Computed values

Ga (I-43d) was studied in PET-OMat-S (machine-learned potential), where its atomic volume equals 19.0 Å³/atom. In the lab, Ga (Cmcm) shows a volume of 18.68 Å³/atom (257 K, diffraction). Within rigid-ion Morse (force field), Mg2ZnO3 (I4/mmm) (-0.8% uniaxial strain along [100]) is found to have an atomic volume of 9.3 Å³/atom. Within PET-OMat-S (machine-learned potential), intermetallic RuIrCo (Imm2, no. 44) (uniaxial strain ε = -0.8% along [001]) is found to have an atomic volume of 12.9 Å³/atom. scandium aluminum phosphide (ScAlP2) (P3m1, no. 156) (at 2 GPa) was studied in PET-OMat-S (machine-learned potential), where its atomic volume equals 22.9 Å³/atom. Zr2Pb2N3F3 (Pmmm, no. 47) was studied in PET-OMat-S (machine-learned potential), where its atomic volume equals 15.4 Å³/atom. ZrO2 (P42/nmc) (+2.4% biaxial strain in the (001) plane) was studied in PBE, where its atomic volume equals 12.0 Å³/atom. Experiment gives unstrained ZrO2 (P42/nmc) a volume of 11.13 Å³/atom (diffraction). intermetallic Pb5Ga3 (Pmmm, no. 47) was studied in PBE, where its atomic volume equals 28.3 Å³/atom. Within rSCAN, WC-type vanadium nitride (P-6m2, no. 187) is found to have an atomic volume of 8.5 Å³/atom. In the lab, VN (Fm-3m) shows a volume of 8.79 Å³/atom (diffraction).